First-principles data

Cd4BeSe2Te3(010) slab [Cm], 6.5-Å-thick slab; HSE06@PBE; computed min. direct gap 2.339 eV
NaAlI4 [Pnma], Mg substituting for Na, 1 in 4; DFT (r2SCAN); total spin moment per cell 1.001 μ_B; largest atomic spin magnetic moment 0.199 μ_B
CrCaF4 [I4/mcm], O(F) center, substitution level 1/16; DFT (PBEsol); total spin moment per cell 15 μ_B; largest atomic spin magnetic moment 3.423 μ_B
gallium niobate (GaNbO4) [C2/m]; DFT (PBEsol); a-axis lattice constant 12.53 angstrom; lattice parameter b 3.792 angstrom; c 6.612 angstrom; ρ 5.035 g/cc; mean NN distance 1.884 angstrom; angle β between the conventional lattice vectors a and c 107.9 deg [measured: a = 12.66, b = 3.792, c = 6.615 Å (diffraction, on the paper's own axes)]
RuTiO4(100) slab [Cmmm], 6.4-Å-thick slab; WC; vacuum work function 5.72 eV
ordered Sn0.1Ge0.1Si0.8 [P1]; AM05 (remark: doubtful: it includes the strain energy of another functional's geometry); ΔH_f 0.04 eV/atom
PtRu [P4/mmm], Ir(Ru) center, biaxial ε_∥ = -1.6% on (001), doping level 1/16; PET-OMat-S (machine-learned potential); energy of substitution 0.03 eV
ordered GaSe0.5S0.5(100) slab [Pmn21], 9.3-Å-thick slab; DFT (PBEsol); EA 4.00 eV
ordered Ta0.5Nb0.5S2 [P63/mmc]; PBE+D3(BJ); a-axis lattice constant 3.311 angstrom; c 22.99 angstrom
WZrN2 [P-6m2], V(Zr)^{0} center, 32 atoms per supercell, pure elements as reference; PET-OMat-S (machine-learned potential); defect formation energy 2.78 eV
BAlAs2 [P3m1]; DFT (PBEsol); a-axis lattice constant 3.660 angstrom; c 6.246 angstrom
ordered NdAl0.5Ga0.5O3 [R-3]; MACE-MPA-0 (machine-learned potential); Voigt–Reuss–Hill shear modulus 91.28 GPa; Young's modulus E in the Hill approximation 234.4 GPa; frequency of the highest optical mode at Γ in the computed cell 705.0 cm⁻¹; energy of mixing ΔE_mix (reference states: NdAlO3 and NdGaO3, both in space group R-3c) 3.070 meV per atom; Poisson's ratio (Hill) 0.284; longitudinal sound speed in the polycrystalline material 6.553 km s⁻¹
K3ZnHg2Sb3 [R32]; hybrid DFT (HSE06); computed energy gap 0.00 eV
GaPtMn [P63/mmc], Ti(Mn) center, x_Ti = 16.7%; DFT (LDA); a-axis lattice constant 4.272 angstrom; c 5.260 angstrom; avg. dopant–NN distance (14 neighbors) 2.778 angstrom; change in cell volume per atom 0.949 %
ordered Hf0.25Zr0.75SiC2 [Cm]; PET-MAD-S 1.6 (machine-learned potential); bulk elastic modulus 167 GPa
ordered Sb2S2.5Se0.5 [P1], Sn(Sb) center (site 2 of 4), substitution level 1/12; DFT (LDA) (remark: doubtful: it includes the strain energy of another functional's geometry); energy of substitution -0.17 eV
Rb2CaH4, (001) film, about 15 Å thick, with Br for the outermost H; hybrid DFT (HSE06); ionization energy 6.60 eV
PdIrMn2 [C2/m], V(Mn)^{0} center, 32 atoms per supercell, pure elements as reference; PET-OMat-S (machine-learned potential); defect formation energy 1.14 eV
BaWO4 [C2/c], N substituting for O, 1 in 16; DFT (r2SCAN) (remark: doubtful); largest atomic spin magnetic moment 0.536 μ_B
delta-Ni2Al3, V(Al)^{0} center (6-fold site), supercell of 30 atoms; DFT (PBE); mean outward displacement of first-shell atoms from the defect site -0.053 angstrom; largest displacement of a host atom 0.058 angstrom
B3PN2 [Cmc21]; r²SCAN+D4; cell volume per atom 7.6 A^3/atom
InAlNSb [P3m1]; PET-OMat-S (machine-learned potential); cell volume per atom 22.2 A^3/atom
Ga3P2As(010) slab [Cm], 17.5-Å-thick slab; DFT (LDA); EA 4.43 eV
zircon-type gadolinium vanadate(110) slab, 5.1-Å-thick slab; LAK; ionization energy 7.81 eV
SnHf2S3Se3, Te(Se) center (site 3 of 3) in a sheet, substitution level 1/9; HSE06@PBE; ionization energy 6.17 eV
ordered Ga0.5Al1.5O3(11-20) slab [R-3], 7.3-Å-thick slab; DFT (PBE); ionization energy 7.28 eV
Fe2BiScO6 [R3]; HSE03 (remark: not the ground state); largest atomic spin magnetic moment 3.968 μ_B
Pt2GeSi, (100) film, about 10 Å thick ({110} on the underlying tetragonal axes), with Ti for the outermost Ge; DFT (PBEsol); density of states N(E) averaged over approximately E_F ± 0.2 eV 0.470 states/eV per atom
In3Pd2 [P-3m1]; PET-MAD-S 1.6 (machine-learned potential); cell volume per atom 19.9 A^3/atom
Sn2GeSe6 [C2/m], neutral F interstitial, 27-atom cell; PBE+D3(BJ); largest displacement of a host atom 1.653 angstrom
Sn2CGe [R3m]; DFT (PBEsol); a-axis lattice constant 3.899 angstrom; c 19.84 angstrom; ρ 6.141 g/cc; mean NN distance 2.316 angstrom; minimum interatomic distance 2.197 angstrom
ordered Zr0.5Ti0.5Si2(001) slab [C2/m], 14.4-Å-thick slab; DFT (PBEsol); surface energy per unit area 1.68 J m⁻²